DFT results

θ-Ga2Cu, Ni_Cu center, sublattice concentration 1/8 by DFT-PBEsol => electronic DOS in a window of about ±0.4 eV centered on the Fermi energy 0.272 states/eV per atom
Hg2ZnSeTe2 (Cm) by Stillinger-Weber (force field) => average volume per atom 29.9 Å^3/atom
D019 SnFe3 by HSEsol => electronic DOS in a window of about ±0.4 eV centered on the Fermi energy 0.353 states/eV per atom, spin polarisation of the electronic states near the Fermi level -32.36 %, largest single-site spin moment (m_max) 3.012 μ_B; vs measured: ordered moment = 2.27 μB (single crystal, for Fe, 2 K, SQUID saturation magnetisation per Fe)
hexagonal MnHf6P2 (P-62m, no. 189) by DFT-HSE06 (remark: doubtful: it includes the strain energy of another functional's geometry) => ΔE_f -0.60 eV/atom
rhombohedral InZrSeS (R3m, no. 160), (11-20) face, 3.6 Å slab by DFT-PBEsol => surface energy per unit area 0.59 J m-2
rhombohedral In3Te (R-3m, no. 166), (11-20) face, 6.2 Å slab by DFT-r2SCAN => workfunction 3.97 eV
orthorhombic AgScSrTe2Se (Cmc21, no. 36) by DFT-PBEsol => ΔE_f -1.19 eV/atom
Sc5Co4Ga (P4/mmm), (101) surface, 9.2 Å film by DFT-PBEsol => magnetization M 0.14 μB per atom
tetragonal Bi2Ti (I4/mcm, no. 140) by DFT-r2SCAN => calculated electronic band gap 0.00 eV
rhombohedral AgNaF6 (R-3, no. 148) by B3LYP => calculated maximum gap around the Fermi energy 3.763 eV, calculated energy separation between the highest filled and lowest empty states 3.763 eV
TlLi2Cl3, (010)-oriented film, roughly 8 angstroms thick, using the ordered phase's crystallographic axes, outermost thallium atoms replaced by indium by DFT-HSE06 => ionization energy 6.82 eV
tetragonal Ti2LaBa2O7 (I4/mmm, no. 139), neutral H_i center, 24-atom host supercell by MVS => electronic DOS in a window of about ±0.4 eV centered on the Fermi energy 0.153 states/eV per atom